First-principles data

Formula & Space group & System & Functional & Hole mass (harmonic mean over directions) [m_e] & Energy relative to the unstrained cell [meV/atom] & Uniaxial stress, positive in tension [GPa] & measured \\
\hline
chalcopyrite CuGaTe$_{2}$ & I$\bar{4}$2d, tetragonal & -1.5% uniaxial strain along [100] & DFT-LDA & 0.094 & 0.914 & -0.740 & CuGaTe2 (I-42d): hole mass 0.65 m_e (powder, doped, 300 K, density-of-states mass from measured Seebeck and Hall data) \\